Simulation summary

r2SCAN meta-GGA run on CoNiSi2 (P21), (001) surface plane, slab thickness = 4.5 Å finished: vacuum work function = 4.77 eV
r2SCAN meta-GGA run on CoFe, (110) film, about 12 Å thick, with Ru for the outermost Fe finished: vacuum work function = 4.82 eV
DFT (PBE) run on TiPtSe2Te2, Cl-on-Te substitution (Cl_Te) (next to 3 Ti) in a sheet, 1 in every 8 substituted (remark: doubtful) finished: vacuum work function = 5.10 eV
r²SCAN+SOC run on W5Mo (Cmmm), (010) surface plane, slab thickness = 6.8 Å finished: vacuum work function = 4.91 eV
DFT (PBE) run on Ni2AsI, slab model of the (11-20) surface, with a thickness of about 8 Å, orientation given in the ordered crystal's own axes finished: vacuum work function = 4.62 eV
DFT-LDA run on Cu (Fm-3m), (110) surface plane, slab thickness = 3.8 Å finished: vacuum work function = 4.80 eV [observed: work function = 4.5 eV (single crystal, (110) face, angle-resolved photoemission)]
WC run on HfReS2Te2 (Imm2), (110) surface, 15.8 Å film finished: vacuum work function = 4.65 eV
DFT (PBEsol) run on Zr2CSe (R-3m), (11-20) surface plane, slab thickness = 6.9 Å finished: vacuum work function = 3.50 eV
PBE+D2 run on Ti3O2 (R-3c), (10-11) surface, 8.4 Å film finished: vacuum work function = 2.89 eV
DFT (PBEsol) run on FeNiB (Fmmm), (110) surface plane, slab thickness = 7.1 Å finished: vacuum work function = 4.64 eV
DFT-LDA run on FeNiB2 (Pmn21), (010) surface, 5.1 Å film finished: vacuum work function = 4.87 eV
DFT (PBE) run on Ni2GeSi (Pmc21), (010) surface plane, slab thickness = 11.2 Å finished: vacuum work function = 4.46 eV
DFT (PBE) run on HfTiN (Cmmm), (100) surface plane, slab thickness = 10.4 Å finished: vacuum work function = 3.48 eV
DFT (PBEsol) run on TaAs2 (C2/m), (100) surface, 8.1 Å film finished: vacuum work function = 4.69 eV
DFT (PBEsol) run on CoNiSi4 (I41/amd), (110) surface plane, slab thickness = 7.6 Å finished: vacuum work function = 5.04 eV
DFT (PBE) run on Ru3Pt (Imm2), (100) surface plane, slab thickness = 5.4 Å finished: vacuum work function = 4.77 eV
AM05 run on VO2, slab model of the (100) surface, ≈9 Å thick, O → Se substitution at the outermost O sites finished: vacuum work function = 5.19 eV
PBE+D3(BJ) run on MgIn (P4/mmm), (101) surface, 13.1 Å film finished: vacuum work function = 3.78 eV
DFT (PBEsol) run on PdZnAl, slab model of the (110) surface, ~8 Å thick finished: vacuum work function = 4.12 eV
DFT (PBE) run on SnBiSbTe4, neutral Bi antisite on the Sn site (Bi_Sn) in a sheet, 28 atoms per supercell finished: vacuum work function = 4.17 eV
DFT (PBE) run on AlGa2N3 (P-3m1), (10-10) surface, 10.3 Å film finished: vacuum work function = 5.30 eV
vdW-DF-C09 run on NbS2 (P42/mnm), (001) surface plane, slab thickness = 8.2 Å finished: vacuum work function = 4.63 eV
DFT (PBE) run on Zr2CN (R-3m), (11-20) surface plane, slab thickness = 9.9 Å finished: vacuum work function = 3.08 eV
r2SCAN meta-GGA run on graphite (C) (P63/mmc), freestanding sheet, 4-layer (remark: doubtful) finished: vacuum work function = 4.39 eV [observed: C (graphene, P63/mmc): work function = 4.39 eV (monolayer, threshold X-PEEM)]
DFT-LDA run on ThNi, slab model of the (100) surface, ≈14 Å thick, Th → La substitution at the outermost Th sites finished: vacuum work function = 2.56 eV
DFT-LDA run on CoZnAsBr (R3m), (11-20) surface plane, slab thickness = 5.3 Å finished: vacuum work function = 4.83 eV
DFT (PBE) run on Y2AlSnGe2 (C2/m), (100) surface plane, slab thickness = 20.8 Å finished: vacuum work function = 2.99 eV
DFT (PBE) run on Pd4ZnAl (Pmn21), (100) surface plane, slab thickness = 4.1 Å finished: vacuum work function = 4.53 eV
DFT (PBEsol) run on FeCoSi4 (C2/m), (001) surface plane, slab thickness = 6.4 Å (remark: doubtful) finished: vacuum work function = 4.75 eV
DFT (PBEsol) run on B20 RhGe (P213), (001) surface plane, slab thickness = 4.8 Å finished: vacuum work function = 4.58 eV
DFT (PBE) run on IrO2 (P42/mnm), (100) surface, 11.2 Å film finished: vacuum work function = 6.09 eV
DFT (PBE) run on Li2VO3 (Cc), (010) surface, 12.7 Å film finished: vacuum work function = 4.73 eV